Simulation summary

| formula | space group | method | result | expt. |
|---|---|---|---|---|
| Lu2OSeF2 | R-3m | SevenNet-l3i5 (machine-learned potential) | C44 49.44 GPa; Poisson's ratio (Voigt–Reuss–Hill average) 0.324; polycrystalline longitudinal sound velocity 4.426 km/s; polycrystalline transverse sound velocity 2.256 km/s; Debye temperature from elastic constants 306.3 K | - |
| In2CdGeO6 | R3 | MACE-MPA-0 (machine-learned potential) | C44 46.81 GPa; Poisson's ratio (Voigt–Reuss–Hill average) 0.329; polycrystalline longitudinal sound velocity 5.672 km/s; polycrystalline transverse sound velocity 2.864 km/s; Debye temperature from elastic constants 412.2 K | - |
| strontium lanthanum hafnium oxide (SrLa2HfO6) | R3 | MACE-MPA-0 (machine-learned potential) | C44 45.61 GPa; Poisson's ratio (Voigt–Reuss–Hill average) 0.306; polycrystalline longitudinal sound velocity 5.107 km/s; polycrystalline transverse sound velocity 2.698 km/s; Debye temperature from elastic constants 354.4 K | - |
| Ti3Te2Se | R32 | PET-OMat-S (machine-learned potential) | C44 87.54 GPa; Poisson's ratio (Voigt–Reuss–Hill average) 0.227; polycrystalline longitudinal sound velocity 5.261 km/s; polycrystalline transverse sound velocity 3.127 km/s; Debye temperature from elastic constants 379.2 K | - |
| In4GaN5 | R3m | DFT (PBEsol) | C44 48.59 GPa; Poisson's ratio (Voigt–Reuss–Hill average) 0.323; H_V (empirical estimate) 8.592 GPa; polycrystalline longitudinal sound velocity 5.664 km/s; polycrystalline transverse sound velocity 2.897 km/s; Debye temperature from elastic constants 394.7 K | - |
| Sr2NiCuP2 | P-6m2 | SevenNet-l3i5 (machine-learned potential) | C44 30.19 GPa; Poisson's ratio (Voigt–Reuss–Hill average) 0.286; polycrystalline longitudinal sound velocity 4.886 km/s; polycrystalline transverse sound velocity 2.675 km/s; Debye temperature from elastic constants 324.3 K | - |
| lead mercury telluride (Pb3HgTe4) | P4/mmm | PET-MAD-S 1.6 (machine-learned potential) | C44 11.02 GPa; Poisson's ratio (Voigt–Reuss–Hill average) 0.291; polycrystalline longitudinal sound velocity 2.803 km/s; polycrystalline transverse sound velocity 1.520 km/s; Debye temperature from elastic constants 156.5 K | - |
| InPbCrF6 | P3 | rVV10 | C44 13.40 GPa; largest local spin magnetic moment μ_spin 2.503 Bohr magnetons; Poisson's ratio (Voigt–Reuss–Hill average) 0.255 | - |
| LaPO4 | I41/a | SevenNet-l3i5 (machine-learned potential) | C44 42.20 GPa; Poisson's ratio (Voigt–Reuss–Hill average) 0.365; polycrystalline longitudinal sound velocity 5.977 km/s; polycrystalline transverse sound velocity 2.759 km/s; Debye temperature from elastic constants 397.9 K | LaPO4 (monazite, P21/c): Poisson's ratio 0.28 |
| titanium tantalum vanadium carbide (Ti2TaVC4) | R-3m | MACE-MPA-0 (machine-learned potential) | C44 234.9 GPa; Poisson's ratio (Voigt–Reuss–Hill average) 0.223; polycrystalline longitudinal sound velocity 8.744 km/s; polycrystalline transverse sound velocity 5.220 km/s; Debye temperature from elastic constants 795.9 K | - |
| MgHgS2 | R-3m | WC | C44 -1.68 GPa | - |
| ZrIrGe | P-62m | MACE-MPA-0 (machine-learned potential) | C44 108.1 GPa; Poisson's ratio (Voigt–Reuss–Hill average) 0.310; polycrystalline longitudinal sound velocity 5.184 km/s; polycrystalline transverse sound velocity 2.718 km/s; Debye temperature from elastic constants 352.7 K | ZrIrGe (Pnma): Debye temperature 374 K (polycrystal, calorimetric, T^3 term of low-temperature specific heat) |
| calcium copper silicide (CaCuSi2) | P63/mmc | MACE-MPA-0 (machine-learned potential) | C44 33.38 GPa; Poisson's ratio (Voigt–Reuss–Hill average) 0.360; polycrystalline longitudinal sound velocity 5.282 km/s; polycrystalline transverse sound velocity 2.473 km/s; Debye temperature from elastic constants 315.1 K | - |
| Hg6S5Se | R3m | Stillinger-Weber (force field) | C44 20.89 GPa; Poisson's ratio (Voigt–Reuss–Hill average) 0.342; polycrystalline longitudinal sound velocity 3.513 km/s; polycrystalline transverse sound velocity 1.724 km/s; Debye temperature from elastic constants 195.5 K | - |
| tantalum zirconium nitride (TaZrN2) | P-62m | PET-OMAD-S (machine-learned potential) | C44 136.2 GPa; Poisson's ratio (Voigt–Reuss–Hill average) 0.250; polycrystalline longitudinal sound velocity 6.670 km/s; polycrystalline transverse sound velocity 3.850 km/s; Debye temperature from elastic constants 567.3 K | - |
| scandium rhodium silicide (ScRhSi) | P-62m | SevenNet-l3i5 (machine-learned potential) | C44 54.85 GPa; Poisson's ratio (Voigt–Reuss–Hill average) 0.373; polycrystalline longitudinal sound velocity 5.882 km/s; polycrystalline transverse sound velocity 2.647 km/s; Debye temperature from elastic constants 353.6 K | - |